Calculations on SnGe6Pb (P3m1) with DFT-r2SCAN yield a near-Fermi-level density of states (DOS, window half-width ≈ 0.2 eV) of 0.242 states/eV per atom.
With DFT-PBEsol, we obtain for SrPbSn2Se6 (P4/mmm) a V/N of 28.6 Å^3/atom.
Calculations on ordered Hg0.5Zn0.5S (R3m) (same cell size and shape as CdZnS2) with DFT-PBEsol yield an average distance from each atom to its closest neighbor of 2.366 Å and an average distance from the Hg site to its 4 nearest neighbors of 2.505 Å.
Calculations on ordered PbCl0.4Br1.6 (P4/n) with DFT-PBEsol yield a theoretical density of 6.584 g/cm^3, an average distance from each atom to its closest neighbor of 3.027 Å, a lattice parameter along the a axis of 11.29 Å, a cell parameter along the c axis of 6.908 Å and an average distance from the Pb site to its 8 nearest neighbors of 3.104 Å.
Calculations on ordered In0.125Ga0.875P0.625As0.375 (Cm) (+2% uniaxial strain parallel to [010]) with HSE06@PBE (remark: doubtful: the k-mesh, or the interpolation on it, may be too coarse) yield a calculated minimum vertical band gap of 1.419 eV.
With DFT-PBEsol, we obtain for B2NAs (Pm) a V/N of 10.1 Å^3/atom.
Calculations on KBiZr2O6 (Pmm2) with DFT-r2SCAN (remark: doubtful: it includes the strain energy of another functional's geometry) yield a ΔE_f of -2.87 eV/atom.
With DFT-PBEsol, we obtain for TiGeO4 (F-43m) (at 6 GPa) a lowest Γ-point phonon frequency excluding acoustic modes (imaginary reported as negative) of -147.9 cm^-1.
Calculations on ordered GaP0.4As0.6 (I-4m2) with vdW-DF-C09 yield a calculated band gap E_g of 0.61 eV. Measurements on GaP0.4As0.6 (alloy, F-43m) find a band gap of 1.91 eV (300 K).
With DFT-PBE, we obtain for Zr6NiZn (Pm-3) a V/N of 20.2 Å^3/atom.
With DFT-PBE, we obtain for a sheet of SnSb2Se2Te2 (+3.2% uniaxial strain along a shortest lattice vector) (remark: doubtful: the gap is so narrow that the bands may be crossed or inverted) a calculated band gap E_g of 0.02 eV.
With MS2, we obtain for Mn3Ge (Pm-3m) (same cell size and shape as Ni3Ge) a near-Fermi-level density of states (DOS, window half-width ≈ 0.2 eV) of 0.930 states/eV per atom, an average Fermi velocity of 2.375 10⁵ m/s, a spin polarisation near the Fermi level of 58.06 % and a maximum site-projected spin moment of 1.676 μB. Experiment gives unstrained Mn3Ge (hexagonal, breathing kagome, P63/mmc) an ordered moment of 2.2 μB (for Mn, 10 K, polarized neutron diffraction).
With PBE+D3(BJ), we obtain for ZnSnO2 (P21/m) a ΔE_f of -1.24 eV/atom.
With HSE06@PBE, we obtain for ordered Mg0.75Zn0.25O (Imm2) (+2% [100] uniaxial strain, lateral dimensions fixed) a calculated band gap E_g of 3.99 eV.
Calculations on Li2RhScO4 (P-3m1) (at p = 7.5 GPa) with DFT-HSE06 yield a calculated minimum vertical band gap of 3.289 eV.
Calculations on HfW2MoN4 (P-3m1) (+3% biaxial strain in the (10-10) plane) with MACE-MPA-0 (machine-learned potential) yield a V/N of 10.9 Å^3/atom.
Calculations on K10N3I (P-6m2) (+3.6% uniaxial strain parallel to [0001]) with revPBE yield an E(ε) − E(0) of 2.983 meV atom⁻¹ and an applied uniaxial stress (σ > 0 for tension) of 0.688 GPa.
Calculations on Co5Mo3 (R32) with AM05 yield a calculated band gap E_g of 0.00 eV.
With MACE-MPA-0+D3(BJ) (machine-learned potential), we obtain for ordered InGa0.5Al0.5Se3 (Cm) a K_0 of 51 GPa.
With MACE-MPA-0 (machine-learned potential), we obtain for Hf5Te4 (I4/m) a V/N of 24.6 Å^3/atom.
With DFT-HSE06, we obtain for In3GaN4 (P3m1) (+1.5% biaxial strain in the (0001) plane) a calculated minimum vertical band gap of 0.988 eV.
With DFT-PBE, we obtain for MnRuZn3Sn2 (Pnma) a lattice parameter along the a axis of 8.254 Å, a lattice constant b of 4.239 Å and a cell parameter along the c axis of 13.68 Å.
Calculations on Co3Ni (P2/m) with PET-OMat-S (machine-learned potential) yield a V/N of 10.8 Å^3/atom.
Calculations on ZrNiGe2 (Pmn2_1) (ε_biax = +2% in the (010) plane) with DFT (LDA) yield a V/N of 15.7 Å^3/atom.